Computed values

formula, space group, case, experiment, functional, remark, result
tetragonal ordered Mg₀.₂Zn₀.₈O, I4̄m2, uniaxial [001] strain of -2.25%, -, r2SCAN, -, mean atomic volume 11.8 Å3/atom
monoclinic Sn₃SO₆, P2₁/m, -, -, LDA, doubtful, hole effective mass (harmonic mean over directions) 1.497 m₀
tetragonal Rb₂CsScF₆, I4/m, "biaxial ε_∥ = -2.4%, (110) plane", -, LDA, -, electron band mass 0.49 m₀
tetragonal Cu₃SSe₂, P4/nmm, -, -, r2SCAN, -, theoretical energy band gap 0.00 eV
hexagonal VNb₂CN₂, P6̄m2, -, -, MACE-MPA-0 (machine-learned potential), -, E_form -0.65 eV atom⁻¹
orthorhombic SnWO₅, Pmn2₁, "biaxial ε_∥ = -1%, (001) plane", -, vdW-DF2, -, hole effective mass (harmonic mean over directions) 2.386 m₀
monoclinic MgSnCd₂S₄, C2/m, pressure: 12 GPa, -, PBE, -, mean atomic volume 18.5 Å3/atom
CdMnTe2, I-42d, -, -, r2SCAN, not the ground state; doubtful: it includes the strain energy of another functional's geometry, ΔE (vs. P3̄m1 phase) -132.6 meV/atom
trigonal TiZr₂O₆, P3̄m1, -, -, PBE, -, mean atomic volume 10.6 Å3/atom
rhombohedral ZnSiN₂, R3m, -, -, PBE, -, hole effective mass (harmonic mean over directions) 0.527 m₀; Hill shear modulus 90.24 GPa; Young's modulus (Voigt–Reuss–Hill average) 229.6 GPa; stiffness matrix element C11 313.3 GPa; stiffness matrix element C12 109.8 GPa
cubic perovskite SrSnO₃, -, uniaxial [001] strain of +1%, "unstrained SrSnO3 (perovskite, Pnma): optical gap = 4.06 eV", HSE06@PBE, -, theoretical energy band gap 2.61 eV
Ru9Pt, P-6m2, -0.5% biaxial strain in the (10-10) plane, -, r2SCAN, -, mean atomic volume 13.6 Å3/atom
triclinic SnO₂, P1, -, SnO2 (P42/mnm): band gap = 3.5 eV (n-type electrode), PBE0@PBE, -, theoretical energy band gap 4.73 eV
2H-SiC, P6₃mc, "biaxial ε_∥ = -0.75%, (0001) plane", "unstrained SiC (3C (zinc blende), F-43m): highest zone-centre phonon = 797.5 cm⁻¹ (292 K, FTIR reflectance)", PBEsol, without LO-TO splitting, ω_max(Γ) 835 cm-1
monoclinic Ca₂BiTaO₆, P2₁/c, -, -, vdW-DF-C09, -, mean atomic volume 13.9 Å3/atom
orthorhombic Li₂SiO₃, Cmc2₁, "biaxial ε_∥ = -2.4%, (001) plane", -, rSCAN, -, theoretical energy band gap 6.15 eV